{"formula": "zirconia (ZrO2)", "sg": "P42/mnm", "case": "constrained to the TiO2 lattice", "xc": "GGA-PBE", "mean distance to the nearest neighbour [Å]": 1.968, "mean distance from the Zr site to its 6 nearest neighbours [Å]": 1.979}
{"formula": "Pd2In3Al", "sg": "Cmmm", "xc": "GGA-PBEsol", "formation energy [eV/atom]": -0.43}
{"formula": "La2FeNiGa4", "sg": "Amm2", "case": "+3.6% isotropic strain within the (001) plane", "xc": "GGA-PBE", "lattice constant a [Å]": 4.432, "lattice constant b [Å]": 4.435, "lattice constant c [Å]": 17.37, "density [g/cm³]": 6.529, "mean distance to the nearest neighbour [Å]": 2.662, "shortest distance from Ga to its first shell of neighbours [Å]": 2.403}
{"formula": "barium aluminum tantalate (Ba2AlTaO6)", "sg": "P4/mmm", "case": "+1% isotropic strain within the (001) plane", "xc": "GGA-PBEsol", "lattice constant a [Å]": 4.042, "lattice constant c [Å]": 7.945, "density [g/cm³]": 7.403, "mean distance to the nearest neighbour [Å]": 2.140, "shortest distance from Al to its first shell of neighbours [Å]": 2.006, "longest distance from Al to its first shell of neighbours [Å]": 2.021}
{"formula": "CsBiRe2O8", "sg": "P-3m1", "case": "+3% isotropic strain within the (0001) plane", "xc": "DFT-LDA", "density of states within about 0.4 eV of the Fermi level [states/eV per atom]": 0.488}
{"formula": "Fe3CoB4", "sg": "Pm", "case": "under uniaxial strain of -3.6% in the [010] direction, other dimensions fixed", "xc": "GGA-PBEsol", "magnetic moment [μB/atom]": 0.41}
{"formula": "AlBN2", "sg": "P-6m2", "xc": "MACE-MPA-0+D3(BJ) (machine-learned potential)", "volume [Å³/atom]": 11.3}
{"formula": "Y3In4N7", "sg": "C2/m", "xc": "GGA-PBEsol", "electron effective mass [m_e]": 0.16}
{"formula": "HfZr3Se6S2", "case": "sheet", "xc": "GGA-PBEsol", "calculated smallest direct gap [eV]": 0.356}
{"formula": "La3Ta2N3O4", "sg": "I-4m2", "xc": "r²SCAN", "volume [Å³/atom]": 14.1}
{"formula": "4H-ZnS", "sg": "P63mc", "experiment": "band gap 3.85 eV (4H)", "xc": "revPBE+D3(BJ)", "calculated smallest direct gap [eV]": 2.405}
{"formula": "Rb2MnGe2O6", "sg": "C2221", "xc": "PBE+U", "lattice constant a [Å]": 6.771, "lattice constant b [Å]": 10.29, "lattice constant c [Å]": 11.21}
{"formula": "SiGe", "sg": "P-3m1", "xc": "PET-MAD-S 1.6 (machine-learned potential)", "formation energy [eV/atom]": 0.01}
{"formula": "carbon dioxide (CO2)", "sg": "C2", "case": "-3% isotropic strain within the (001) plane", "xc": "GGA-PBEsol", "energy relative to the unstrained cell [meV/atom]": 16.11, "mean in-plane stress, positive in tension [GPa]": -9.046}
{"formula": "PbBi", "sg": "P-6m2", "xc": "GGA-PBEsol", "density [g/cm³]": 11.47, "mean distance to the nearest neighbour [Å]": 3.417, "lattice constant a [Å]": 3.417, "lattice constant c [Å]": 5.958, "shortest distance from Pb to another atom [Å]": 3.417}
{"formula": "TiMoSi", "sg": "F-43m", "xc": "WC", "volume [Å³/atom]": 17.3}
{"formula": "MgZnO2", "sg": "R-3m", "case": "+2% isotropic strain within the (0001) plane", "xc": "GGA-PBE", "energy relative to the unstrained cell [meV/atom]": 7.718, "mean in-plane stress, positive in tension [GPa]": 6.325}
{"formula": "In2SeS", "sg": "P3m1", "case": "external pressure of 4.5 GPa", "xc": "PBE0@PBE", "calculated band gap [eV]": 2.08}
{"formula": "Sr2Sc2CoO6", "sg": "Cmce", "xc": "PBE+U", "volume [Å³/atom]": 14.7}
{"formula": "Sc2GaN3", "sg": "Immm", "case": "+3.6% uniaxial strain along [100], other dimensions held", "xc": "GGA-PBEsol", "remark": "without LO-TO splitting", "highest zone-center phonon [cm-1]": 556}
{"formula": "C15 HfZn2", "experiment": "volume 16.34 Å³/atom (diffraction)", "xc": "r²SCAN", "volume [Å³/atom]": 16.1}
{"formula": "TiSnS4", "sg": "P3m1", "xc": "GGA-PBEsol", "calculated band gap [eV]": 0.33}
{"formula": "Hf2Ti2C3N", "sg": "R-3m", "xc": "PET-OMat-S (machine-learned potential)", "volume [Å³/atom]": 11.2}
{"formula": "α-titanium", "case": "under uniaxial strain of +4.5% in the [11-20] direction, other dimensions fixed", "xc": "PET-OMat-S (machine-learned potential)", "energy relative to the unstrained cell [meV/atom]": 18.64, "uniaxial stress, positive in tension [GPa]": 6.383}